Formula, Space group, System, Functional, Remark, Result, experiment
K2MgH3F, "Immm, #71", at a pressure of 3 GPa, r2SCAN+D4, -, computed smallest direct gap 4.660 eV, -
magnesium tantalum oxide (MgTa2O6), "C2/m, #12", -, PBEsol, -, bulk modulus 117 GPa, "MgTa2O6 (P42/mnm): bulk modulus 205.8 GPa (powder, high-pressure synchrotron X-ray diffraction)"
Sc2AsPSe8, "C2, #5", -, vdW-DF3-opt2, -, formation energy -0.61 eV per atom, -
zinc cadmium mercury sulfide (ZnCd2HgS4), "P-42m, #111", -, PET-OMat-S (machine-learned potential), -, lowest optical phonon at the zone centre (negative if imaginary) 40.65 cm⁻¹, -
Nb2ZrTiN4, P3m1, -, vdW-DF3-opt2, -, density of states within about 0.2 eV of the Fermi level 0.371 states/eV per atom, -
K4IClBr2, "I-4, #82", "biaxial ε_∥ = +2.25%, (001) plane", PBEsol, doubtful, lattice constant c 13.46 Å, -
intermetallic Ni3Au2Bi, "P-6m2, #187", -, r2SCAN, without LO-TO splitting, highest zone-center phonon frequency 243 cm⁻¹, -
TlTeS, "P1, #1", -, DD-r2SCANH, -, computed band gap 1.62 eV, -
rubidium actinium bismuth sulfide (Rb2AcBiS4), "P2/m, #10", -, r2SCAN, -, computed band gap 2.24 eV, -
magnesium zinc selenide (Mg3ZnSe4), "Cmmm, #65", -, vdW-DF3-opt2, -, formation energy -1.06 eV per atom, -
1T-PtS2, P-3m1, -, GFN1-xTB (tight binding), doubtful: it relaxed to a cell whose proportions differ from the given one's by over 8%; without LO-TO splitting, highest zone-center phonon frequency 262 cm⁻¹, "PtS2 (P-3m1): highest zone-centre phonon 343 cm⁻¹ (film, Raman)"
intermetallic TiIrZnAl, "F-43m, #216", -, PBEsol, -, hole mass (harmonic mean over directions) 0.655 m_e; shear modulus (Hill average) 49.47 GPa; Young's modulus (Hill average) 136.2 GPa; elastic constant C11 198.4 GPa; elastic constant C12 177.2 GPa, -